Calculated properties

[r2SCAN] Li2MgCdP2 (P-4m2): B0 = 58 GPa
[r2SCAN+rVV10] K5SnP3 (P21/c): shear elastic modulus = 12 GPa, E = 30 GPa
[r2SCAN+rVV10] PdSeS (Cc): theoretical minimum vertical gap between the valence and conduction bands = 0.50 eV [experiment: PdSeS (alloy, Pbca): band gap 0.65 eV]
[r2SCAN+U] CuBe2CoO4 (P-3m1), temperature: 300: lattice thermal conductivity along the c axis at 300 K (BTE, r2SCAN+U) = 61.76 W/(m K)